Simulation summary

compound; space group; system; theory; remark; result; lab value
3C-SiC; -; at 8 GPa; GGA-PBEsol; -; "cell parameter a 4.307 Å; ρ_calc 3.333 g/cm3; average nearest-neighbor distance ⟨d_NN⟩ 1.865 Å; d_min(Si–first shell) 1.865 Å; maximum first-shell bond length around silicon 1.865 Å; ΔV/V_0 -3.320 %"; SiC (3C, F-43m) at ambient pressure: a = 4.36 Å (300 K), density = 3.211 g/cm³
ordered KMgSb0.5P0.5; Imma, orthorhombic; -; rev-vdW-DF2; -; conduction-band effective mass 0.15 m_e; -
AuCuAl2; P2/m, monoclinic; -; DFT-LDA; without LO-TO splitting; top zone-centre optical mode 379 cm^-1; -
Pd2CuAu; P3m1, trigonal; cell parameters taken from Pd2CuIn; GGA-PBEsol; -; room-temperature resistivity 12.3 micro-ohm cm; -
GaBPSb; P3m1, trigonal; -; GGA-PBEsol; -; incompressibility 92 GPa; -
ferroelectric LiTaO3; R3c; -; PET-OMAD-S (machine-learned potential); -; incompressibility 128 GPa; bulk modulus = 126.36 GPa (trigonal, 298 K, adiabatic, Hill average of single-crystal elastic constants)
ordered In0.75Al0.25N; R-3m, rhombohedral; -; GFN1-xTB (tight binding); -; cell volume per atom 13.4 Å³/atom; -
NaTlSe2; R-3m, rhombohedral; -; r²SCAN; -; conduction-band effective mass 0.33 m_e; -
TaRuCo2; P4/mmm, tetragonal; -; r²SCAN; -; "ρλ perpendicular to the c-axis 7.975 10⁻¹⁶ Ω m²; product of resistivity and electron mean free path along the c direction 6.147 10⁻¹⁶ Ω m²"; -
B1 PbS; -; -; GGA-PBEsol; -; "mean κ_lat (T = 300 K) 2.102 W/(m·K); average κ_L at room temperature (isotopically pure) 2.105 W/(m·K)"; thermal conductivity = 2.12 W/(m K) (polycrystal, 300 K, less the electrons' part, laser flash)
antifluorite Mg2Pb; -; -; GGA-PBEsol; -; "cell parameter a 6.827 Å; ρ_calc 5.339 g/cm3; average nearest-neighbor distance ⟨d_NN⟩ 2.956 Å; mean separation ⟨d⟩ between lead and its 8 closest neighbors 2.956 Å"; a = 6.82 Å (fluorite type (C1)), density = 5.1 g/cm³ (antifluorite)
K2PtBr4; P4/mmm, tetragonal; under biaxial strain of +1% in the (001) plane; PET-MAD-S 1.6 (machine-learned potential); -; cell volume per atom 34.1 Å³/atom; -
zinc-blende AlAs; -; uniaxial strain ∥ [001]: +3%; GGA-PBE; -; lowest zone-centre optic mode frequency (negative when imaginary) 340.9 cm^-1; -
IrAsSe; P213, cubic; -; GGA-PBEsol; without LO-TO splitting; top zone-centre optical mode 278 cm^-1; -
Sn3Sb2; P-3m1, trigonal; -; GGA-PBEsol; -; "ρ_calc 6.674 g/cm3; average nearest-neighbor distance ⟨d_NN⟩ 3.117 Å; cell parameter a 5.278 Å; lattice parameter c 6.185 Å; average distance from the Sn site to its first coordination shell 3.238 Å"; -
HfNbC2; P4/mmm, tetragonal; -; r²SCAN; without LO-TO splitting; top zone-centre optical mode 624 cm^-1; -
Al2TaRu3; P4/mmm, tetragonal; -; r²SCAN; -; "ρλ perpendicular to the c-axis 14.86 10⁻¹⁶ Ω m²; product of resistivity and electron mean free path along the c direction 13.11 10⁻¹⁶ Ω m²; Poisson's ratio (Voigt–Reuss–Hill average) 0.271; polycrystalline longitudinal sound velocity 6.227 km s⁻¹; polycrystalline shear wave velocity 3.490 km s⁻¹; elastic-constant Debye temperature T_D 477.9 K"; -
TiAl3-type InPd3; -; -; PET-MAD-S 1.6 (machine-learned potential); -; cell volume per atom 16.0 Å³/atom; -
ordered Si0.5Ge0.5; P-3m1, trigonal; -; PBE0@PBE; -; calculated lowest direct bandgap 1.339 eV; -
iron pyrite (FeS2); -; -; GGA-PBEsol; -; "cell parameter a 5.328 Å; ρ_calc 5.268 g/cm3; average nearest-neighbor distance ⟨d_NN⟩ 2.191 Å; d_min(Fe–first shell) 2.221 Å; maximum first-shell bond length around iron 2.221 Å"; a = 5.4 Å (pyrite), density = 4.9 g/cm³ (pyrite, natural mineral)
ScInN2; R3m; -; GGA-PBEsol; -; cell volume per atom 14.8 Å³/atom; -
Ti3NbN4; Pm-3m, cubic; -; r²SCAN; -; "Poisson's ratio (Voigt–Reuss–Hill average) 0.224; polycrystalline longitudinal sound velocity 9.692 km s⁻¹; polycrystalline shear wave velocity 5.784 km s⁻¹; elastic-constant Debye temperature T_D 889.6 K"; -
L12 TiRh3; -; cell parameters taken from HfRh3; GGA-PBEsol; -; "electronic density of states near the Fermi level (within about 0.2 eV) 1.025 states/eV per atom; average Fermi velocity 3.716 10⁵ m/s"; -
ordered In0.25Ga0.25Al0.5P; P-42m, tetragonal; -; GGA-PBEsol; -; "polycrystalline shear wave velocity 3.499 km s⁻¹; elastic-constant Debye temperature T_D 417.2 K"; -